ZrTiAl6 (P4/nmm), 2 + 2 superlattice by LDA -> cell volume per atom 16 Å³ per atom
cassiterite (SnO$_{2}$) by HSE06 -> cell volume per atom 12 Å³ per atom [experimental value: volume = 11.91 Å³/atom (diffraction)]
Al$_{2}$Ni$_{2}$Pd$_{2}$TiHf (Pmn2$_{1}$, #31), 2/2 SL by MACE-MPA-0 (machine-learned potential) (remark: doubtful: it relaxed to a cell whose proportions differ from the given one's by over 8%) -> cell volume per atom 15 Å³ per atom
wurtzite-derived Mg$_{2}$PN$_{3}$ by SevenNet-0 (machine-learned potential) -> cell volume per atom 11 Å³ per atom [experimental value: volume = 10.87 Å³/atom (diffraction)]
η-Sn$_{4}$Au (Ccce, #68) by SCAN -> cell volume per atom 25 Å³ per atom [experimental value: Sn4Au (Aea2): volume = 24.84 Å³/atom (diffraction)]
GaAlBeTe$_{4}$ (P1, #1), 2/2 SL by PET-OMat-S+D3(BJ) (machine-learned potential) -> cell volume per atom 28 Å³ per atom
TiTaSi$_{4}$ (P2/c, #13), 2/2 SL by HSE06 -> cell volume per atom 14 Å³ per atom
In2AsP (P4/mmm), 1 + 1 superlattice by GFN1-xTB (tight binding) -> cell volume per atom 20 Å³ per atom